Computed values

When undoped WMoS4 (alloy, P63/mmc) is measured, the band gap is 1.4 eV (photoluminescence at ambient conditions).
Q: What does PBE+D3(BJ) give for a scandium-on-molybdenum substitution (Sc_Mo) in WMoS4 in #187 (under -0.5% of biaxial strain in the (0001) plane, 11.1% Sc)?
A: The calculated width of the largest electronic gap close to EF is 0.782 eV and the calculated energy gap between occupied and unoccupied states is 0.000 eV.

Task: estimate the PBE+D3(BJ) result for a freestanding sheet of PdTa2S6 in #12 (2 layers).
Answer: mean nearest-neighbor separation 2.402 angstrom, thickness between the outermost atoms 9.389 angstrom and average layer spacing d_avg 5.741 angstrom

Q: What does WC give for Pb2SeSO6 in #6?
A: The direction-averaged hole mass mh (harmonic mean) is 1.721 m_0.

Q: What does DFT-PBE give for a Hg3SSeTe(11-20) slab in #156 (8.9 Å film)?
A: The mean nearest-neighbor separation is 2.609 angstrom, the extent of the slab's atomic coordinates along the surface normal is 7.785 angstrom and the minimum distance between any two atoms is 2.500 angstrom.

Q: What does AM05 give for an aluminum-on-silicon substitution (Al_Si) (6-fold site) in γ-trisilicon tetranitride (1 in 12) (remark: doubtful: it includes the strain energy of another functional's geometry)?
A: The ΔE_sub is 1.66 eV.

Q: What does r²SCAN+rVV10 give for Pt3IrSi4 in #6 (remark: doubtful: it includes the strain energy of another functional's geometry)?
A: The formation energy per atom is -0.75 eV atom⁻¹.

In the lab, MnC2O6 (C2/c) shows a volume of 14.68 Å³/atom (diffraction).
Q: What does PET-OMat-S+D3(BJ) (machine-learned potential) give for MnC2O6 in #14?
A: The atomic volume is 14.5 Å³ per atom.

Task: estimate the DFT-PBEsol result for Zr2Rh in I4/mcm.
Answer: atomic volume 19.2 Å³ per atom

Q: What does DFT-PBEsol give for a TiZrSi4(010) slab in #59 (7.2 Å film)?
A: The work function is 4.26 eV.

Task: estimate the PET-OMAD-S (machine-learned potential) result for TaNbN in P3m1 (remark: without LO-TO splitting).
Answer: highest Γ-point phonon frequency 570 cm⁻¹

Task: estimate the DFT-PBEsol result for a (110)-oriented film of Au (gold) (about 13 Å thick, with Ag for the outermost Au).
Answer: work function 4.35 eV

Q: What does DFT-PBE give for W3Nb3C5 in #8?
A: The DOS within ~0.4 eV of EF is 0.420 states/eV per atom.

Experiment gives TaNO (P21/c) a band gap of 2.5 eV (approximate value).
Task: estimate the DFT-PBE result for beta-TaNO in #14.
Answer: calculated energy band gap 1.92 eV

Experiment gives Zn (P63/mmc) a volume of 15.21 Å³/atom (diffraction).
Task: estimate the DFT-PBEsol result for Zn (zinc metal) in #225.
Answer: atomic volume 14.0 Å³ per atom

Q: What does SevenNet-l3i5 (machine-learned potential) give for a neutral tin monovacancy (V_Sn) in perovskite barium metastannate (40-atom cell, from the pure elements)?
A: The energy of formation is 9.41 eV.

Task: estimate the DFT-PBEsol result for a freestanding sheet of GaAl2In3Se6.
Answer: calculated energy band gap 1.75 eV

Q: What does DFT-r2SCAN give for a NiRuSi4(101) slab in #123 (6.4 Å film)?
A: The DOS within ~0.2 eV of EF is 0.375 states/eV per atom.

Task: estimate the DFT-PBEsol result for Fe3Pd in #225.
Answer: magnetization M 2.18 μB/atom

Q: What does DFT-PBEsol give for an indium-on-silicon substitution (In_Si) (site 1 of 2) in NiTiSi2 in #25 (1 in 16)?
A: The DOS within ~0.4 eV of EF is 0.540 states/eV per atom.

Q: What does SCAN give for the (11-20) surface of V2AlC MAX phase in P63/mmc (7.2 Å film)?
A: The work function is 3.83 eV.

Task: estimate the DFT-PBEsol result for an antimony-on-niobium substitution (Sb_Nb) (site 1 of 2) in Nb3TaSe8 in #10 (1 in 6).
Answer: cell length a 5.714 angstrom, cell length b 3.570 angstrom, cell length c 12.99 angstrom, mean distance between the dopant and its 6 nearest neighbours 2.789 angstrom and relative change in mean atomic volume 3.675 %

Task: estimate the DFT-PBEsol result for TiCo4Al in F-43m.
Answer: cell length a 6.507 angstrom

Q: What does DFT-PBEsol give for a neutral nitrogen monovacancy (V_N) in TaHfCN in #160 (28-atom cell, from the pure elements)?
A: The energy of formation is 2.59 eV.

Task: estimate the PET-OMat-S (machine-learned potential) result for Ta substituting for Nb in NbSi3C4 in P3m1 (1 in 4) (remark: doubtful: the cell isn't fully relaxed).
Answer: ΔE_sub -0.25 eV

Task: estimate the DFT-PBE result for a bismuth-on-sulfur substitution (Bi_S) in 2H-moly disulfide in #194 (under +3.6% of biaxial strain in the (0001) plane, 1 in 16) (remark: doubtful: the moment doesn't fit the electron count, so bands are partly filled on this k-mesh).
Answer: calculated energy gap between occupied and unoccupied states 0.000 eV

In experiments on Al0.5In0.5N (alloy, wurtzite, P63mc), the optical gap is 2.56 eV (film, sputtered on sapphire, degenerate n-type 10^20-10^21 cm-3, Burstein-Moss shifted).
Q: What does revPBE+D3(BJ) give for the (11-20) surface of InAlN2 in P3m1 (6.7 Å film)?
A: The calculated smallest direct gap is 1.204 eV.

Q: What does PW91 give for a PtCoGeSi(100) slab in #31 (7.0 Å film)?
A: The DOS within ~0.2 eV of EF is 0.652 states/eV per atom.

When the (001) surface of KCl (Fm-3m) is measured, the surface energy is 0.11 J/m² ((001) face, extrapolated to 0 K, cleavage or contact angle).
Task: estimate the PBE+D3(BJ) result for a (001)-oriented surface of KCl (muriate of potash) (15.6 Å film) (remark: doubtful: it includes the strain energy of another functional's geometry).
Answer: E_surf 0.23 J m⁻²

Task: estimate the DFT-HSE06 result for the (010) surface of ScCu3In2O6 in C2/m (4.9 Å film).
Answer: calculated smallest direct gap 1.766 eV

Task: estimate the BLYP result for Hf2ZrTiO8 in I-4.
Answer: direction-averaged hole mass mh (harmonic mean) 1.703 m_0

Task: estimate the PBE+D4 result for a HInO2(100) slab in #31 (16.7 Å film) (remark: doubtful: it includes the strain energy of another functional's geometry).
Answer: E_surf 1.36 J m⁻²

Q: What does PBE+D3(BJ) give for a freestanding sheet of Bi2MnSe2Te2 in #166 (1 layer)?
A: The energy of cleavage is 0.42 J m⁻².